SCAN gives GaPbLi2 (P4/mmm, #123) a cell volume per atom of 18.5 Å^3/atom.
When Cu2O (Pn-3m) at ambient pressure is measured, the volume is 12.96 Å³/atom (diffraction). PBEsol predicts that cuprite copper(I) oxide (at p = 6 GPa) has a cell volume per atom of 12.1 Å^3/atom.
When Rb2SnI6 (Fm-3m) is measured, the volume is 43.36 Å³/atom (diffraction). PBEsol predicts that Rb2SnI6 (Fm-3m) has a cell volume per atom of 41.9 Å^3/atom.
PW91 gives VScPSb (P6_3mc, #186) a cell volume per atom of 18.7 Å^3/atom.
PBEsol predicts that SnTi2Ba3O9 (Cmmm, #65) (+1.5% (010) biaxial strain) has a cell volume per atom of 13.4 Å^3/atom.
PBE gives CaCu5 (P6/mmm) a cell volume per atom of 15.4 Å^3/atom.
In the lab, AlAs (F-43m) shows a volume of 22.67 Å³/atom (diffraction). GFN1-xTB (tight binding) gives AlAs (aluminum arsenide) a cell volume per atom of 21.7 Å^3/atom.
GFN1-xTB (tight binding) gives InGa5Sc2N8 (P-42m) a cell volume per atom of 11.9 Å^3/atom.
PBE predicts that Zn3Mg2S4Se (R3m, #160) (uniaxial strain ε = +3% along [11-20]) has a cell volume per atom of 22.2 Å^3/atom.
vdW-DF2 gives GaInN2 (P3m1, #156) a cell volume per atom of 15.1 Å^3/atom.
When unstrained Sn4Na9 (Cmcm) is measured, the volume is 28.99 Å³/atom (diffraction). r2SCAN gives Sn4Na9 (Cmcm, #63) (+2% (001) biaxial strain) a cell volume per atom of 29.0 Å^3/atom.
EAM (force field) predicts that AgMo (Pmma, #51) has a cell volume per atom of 17.4 Å^3/atom.
PET-OMat-S (machine-learned potential) gives BiSn (I-4m2, #119) a cell volume per atom of 31.7 Å^3/atom.
PBEsol predicts that CdSnO2 (P4/nmm) (at 6 GPa) has a cell volume per atom of 18.0 Å^3/atom.
PET-OMat-S (machine-learned potential) gives Rb2KCs3Cl3Br3 (Cmm2, #35) (+3.6% (010) biaxial strain) a cell volume per atom of 38.1 Å^3/atom.
PBEsol predicts that In2BP3 (P3m1, #156) has a cell volume per atom of 20.6 Å^3/atom.
Stillinger-Weber (force field) gives ZnHgSe2 (P6_3mc, #186) a cell volume per atom of 25.3 Å^3/atom.
AM05 gives Ni3CoGe2Si2 (Pm, #6) (+1.5% (001) biaxial strain) a cell volume per atom of 12.5 Å^3/atom.
PBE+U predicts that ZnNi9Co2O16 (P-4m2, #115) has a cell volume per atom of 10.2 Å^3/atom.
PET-MAD-S 1.6 (machine-learned potential) predicts that HgCdPF (P-6m2, #187) has a cell volume per atom of 21.2 Å^3/atom.
r2SCAN gives Na2SnCl6 (Fm-3m) a cell volume per atom of 26.3 Å^3/atom.
PBEsol predicts that Ru2Cu3 (R-3m) has a cell volume per atom of 12.5 Å^3/atom.
PBEsol predicts that MoV2NbO6 (R3, #146) (remark: doubtful) has a cell volume per atom of 10.3 Å^3/atom.
PET-MAD-S 1.6+D3(BJ) (machine-learned potential) predicts that AlIn5P6 (Pm, #6) (-2% (001) biaxial strain) has a cell volume per atom of 23.7 Å^3/atom.